Experimentally, Sn4Ni3 (C2/m) has a = 12.214, b = 4.06, c = 5.219 Å (diffraction, on the paper's own axes). Experimentally, unstrained Sn4Ni3 (C2/m) has a density of 8.65 g/cm³ (298 K). With PBE, we obtain for monoclinic Sn₄Ni₃ (C2/m, no. 12) (+0.5% uniaxial strain parallel to [010]) a cell length a of 12.29 angstrom, a cell length b of 4.119 angstrom, a c-axis lattice parameter of 5.264 angstrom, a D_calc of 8.402 g/cc, a mean nearest-neighbour (NN) spacing of 2.613 angstrom and a min. Ni–1NN distance of 2.556 angstrom. With PBEsol, we obtain for Sn5Ge5Si6 (Cm) (+1.5% biaxial strain in the (001) plane) a cell length a of 28.40 angstrom, a cell length b of 4.168 angstrom, a c-axis lattice parameter of 7.136 angstrom, a D_calc of 4.583 g/cc, a mean nearest-neighbour (NN) spacing of 2.492 angstrom and a min. Sn–1NN distance of 2.570 angstrom. With PBEsol, we obtain for monoclinic SnCuInAg (Pm, no. 6) (6 GPa) a cell length a of 5.368 angstrom, a cell length b of 4.173 angstrom, a c-axis lattice parameter of 6.512 angstrom, a D_calc of 9.222 g/cc, a mean nearest-neighbour (NN) spacing of 2.668 angstrom and a min. Ag–1NN distance of 2.649 angstrom. With PBEsol, we obtain for orthorhombic Ni₅Co₄Fe₂Mn (Pmmm, no. 47) (8 GPa) a cell length a of 3.449 angstrom, a cell length b of 3.459 angstrom, a c-axis lattice parameter of 10.25 angstrom, a D_calc of 9.451 g/cc, a mean nearest-neighbour (NN) spacing of 2.423 angstrom and a min. Ni–1NN distance of 2.423 angstrom. Calculations on trigonal HfGeSi₂O₈ (P3m1, no. 156) (1.5 GPa) with r²SCAN yield a cell length a of 5.532 angstrom, a c-axis lattice parameter of 9.257 angstrom, a D_calc of 2.946 g/cc, a mean nearest-neighbour (NN) spacing of 1.647 angstrom, a min. O–1NN distance of 1.595 angstrom and a d_max from O to its first coordination shell of 1.934 angstrom. With PBEsol, we obtain for tetragonal SnHfPb₂O₆ (I4mm, no. 107) (4 GPa) a cell length a of 5.752 angstrom, a c-axis lattice parameter of 8.197 angstrom, a D_calc of 9.890 g/cc, a mean nearest-neighbour (NN) spacing of 2.124 angstrom, a min. O–1NN distance of 1.988 angstrom and a d_max from O to its first coordination shell of 2.125 angstrom. Measurements on Ni8Hf6Be15 (Fm-3m) find a = 10.99 Å (G phase, Mg6Cu16Si7 type). Calculations on cubic Ni₈Hf₆Be₁₅ (Fm3̄m, no. 225) with PBE yield a cell length a of 10.95 angstrom. With PBEsol, we obtain for monoclinic Co₂GeSi (P2₁, no. 4) (biaxially strained by -0.5% in the (001) plane) a cell length a of 4.462 angstrom, a cell length b of 4.464 angstrom, a c-axis lattice parameter of 4.517 angstrom, a D_calc of 8.069 g/cc, a mean nearest-neighbour (NN) spacing of 2.322 angstrom and a min. Si–1NN distance of 2.308 angstrom. With PBEsol, we obtain for monoclinic Cr₃Nb₂Hf₃N₈ (Pm, no. 6) (biaxially strained by +3% in the (100) plane) a cell length a of 5.328 angstrom, a cell length b of 3.184 angstrom, a c-axis lattice parameter of 10.10 angstrom, a D_calc of 9.757 g/cc, a mean nearest-neighbour (NN) spacing of 2.115 angstrom and a min. Cr–1NN distance of 2.046 angstrom. Experimentally, FeCo (CsCl type, Pm-3m) at ambient pressure has a = 2.857 Å. Experimentally, FeCo (wairauite, Pm-3m) at ambient pressure has a density of 8.2 g/cm³. Calculations on B2 FeCo (4.5 GPa) with PBEsol yield a cell length a of 2.793 angstrom, a D_calc of 8.751 g/cc, a mean nearest-neighbour (NN) spacing of 2.418 angstrom, a min. Co–1NN distance of 2.418 angstrom, a d_max from Co to its first coordination shell of 2.418 angstrom and a relative change in volume ΔV/V0 of -1.948 %. With PBEsol, we obtain for a sheet of WTe2 a cell length a of 3.428 angstrom, a cell length b of 6.240 angstrom, a mean nearest-neighbour (NN) spacing of 2.728 angstrom, a thickness between the outermost atoms of 4.157 angstrom, a min. W–1NN distance of 2.691 angstrom and a d_max from W to its first coordination shell of 2.821 angstrom. Calculations on rhombohedral TiSi₄C₅ (R3m, no. 160) with LDA yield a cell length a of 3.099 angstrom, a c-axis lattice parameter of 38.50 angstrom, a D_calc of 3.427 g/cc and a mean nearest-neighbour (NN) spacing of 1.890 angstrom. As measured, Ta2O5 (rhombic) at ambient pressure has a density of 8.2 g/cm³. With PBEsol, we obtain for orthorhombic Ta₂O₅ (tantalum pentoxide) (Cmmm, no. 65) (2.5 GPa) a cell length a of 3.831 angstrom, a cell length b of 12.97 angstrom, a c-axis lattice parameter of 3.854 angstrom, a D_calc of 7.666 g/cc, a mean nearest-neighbour (NN) spacing of 1.929 angstrom and a min. O–1NN distance of 1.897 angstrom. Calculations on TaNbTe4 (P-6m2) (-1% biaxial strain in the (0001) plane) with rev-vdW-DF2 yield a cell length a of 3.626 angstrom, a c-axis lattice parameter of 13.94 angstrom, a D_calc of 8.204 g/cc, a mean nearest-neighbour (NN) spacing of 2.798 angstrom, a min. Ta–1NN distance of 2.797 angstrom and a d_max from Ta to its first coordination shell of 2.797 angstrom. With PBE, we obtain for a 2D sheet of InScSe₃ a cell length a of 4.041 angstrom, a mean nearest-neighbour (NN) spacing of 2.609 angstrom and a thickness between the outermost atoms of 6.678 angstrom. With PBE, we obtain for rhombohedral TiMg₂SiO₆ (R3, no. 146) (+3% uniaxial strain parallel to [0001]) a cell length a of 4.941 angstrom, a c-axis lattice parameter of 14.13 angstrom, a D_calc of 3.677 g/cc, a mean nearest-neighbour (NN) spacing of 1.879 angstrom, a min. Ti–1NN distance of 1.901 angstrom and a d_max from Ti to its first coordination shell of 2.061 angstrom. Calculations on tetragonal PbLiKN₂ (P4̄m2, no. 115) with PBE yield a cell length a of 3.875 angstrom, a c-axis lattice parameter of 6.410 angstrom, a D_calc of 4.851 g/cc and a mean nearest-neighbour (NN) spacing of 2.359 angstrom. With PBEsol, we obtain for orthorhombic Zn₅S₃SeTe (Imm2, no. 44) a cell length a of 3.938 angstrom, a cell length b of 3.938 angstrom, a c-axis lattice parameter of 27.57 angstrom, a D_calc of 4.891 g/cc and a mean nearest-neighbour (NN) spacing of 2.384 angstrom. Calculations on a 2D sheet of AsGaSe₂Te with PBEsol yield a cell length a of 3.796 angstrom, a cell length b of 6.562 angstrom, a mean nearest-neighbour (NN) spacing of 2.615 angstrom, a thickness between the outermost atoms of 6.410 angstrom, a min. Ga–1NN distance of 2.575 angstrom and a d_max from Ga to its first coordination shell of 2.774 angstrom. With rev-vdW-DF2, we obtain for hexagonal WNbTe₄ (P6̄m2, no. 187) (+3.6% uniaxial strain parallel to [11̄00]) a cell length a of 3.691 angstrom, a c-axis lattice parameter of 13.78 angstrom, a D_calc of 8.229 g/cc, a mean nearest-neighbour (NN) spacing of 2.770 angstrom, a min. Nb–1NN distance of 2.793 angstrom and a d_max from Nb to its first coordination shell of 2.818 angstrom. Calculations on Hf4S2Se3Te3 (P3m1) with PBE+D3(BJ) yield a cell length a of 3.744 angstrom, a c-axis lattice parameter of 24.96 angstrom, a D_calc of 7.663 g/cc, a mean nearest-neighbour (NN) spacing of 2.672 angstrom, a min. Hf–1NN distance of 2.527 angstrom and a d_max from Hf to its first coordination shell of 2.876 angstrom. Calculations on AlIn3O6 (R3) (+1.6% biaxial strain in the (0001) plane) with PBE yield a cell length a of 5.470 angstrom, a c-axis lattice parameter of 14.06 angstrom, a D_calc of 6.391 g/cc, a mean nearest-neighbour (NN) spacing of 2.034 angstrom, a min. Al–1NN distance of 1.956 angstrom and a d_max from Al to its first coordination shell of 2.021 angstrom. In the lab, ZrP2 (distorted PbCl2 type, orthorhombic, Pnma) shows a = 6.493, b = 3.512, c = 8.743 Å (Pnma setting, powder XRD, on the paper's own axes). In the lab, unstrained ZrP2 (Pnma) shows a density of 5.098 g/cm³ (X-ray). Calculations on orthorhombic ZrP₂ (zirconium diphosphide) (Pnma, no. 62) (-0.5% uniaxial strain parallel to [010]) with PBEsol yield a cell length a of 6.428 angstrom, a cell length b of 3.463 angstrom, a c-axis lattice parameter of 8.738 angstrom, a D_calc of 5.231 g/cc, a mean nearest-neighbour (NN) spacing of 2.579 angstrom and a min. P–1NN distance of 2.360 angstrom. With PBEsol, we obtain for monoclinic SnAgAl₃ (Cm, no. 8) (2.5 GPa) a cell length a of 5.164 angstrom, a cell length b of 3.027 angstrom, a c-axis lattice parameter of 11.58 angstrom, a D_calc of 5.677 g/cc, a mean nearest-neighbour (NN) spacing of 2.787 angstrom and a min. Al–1NN distance of 2.703 angstrom.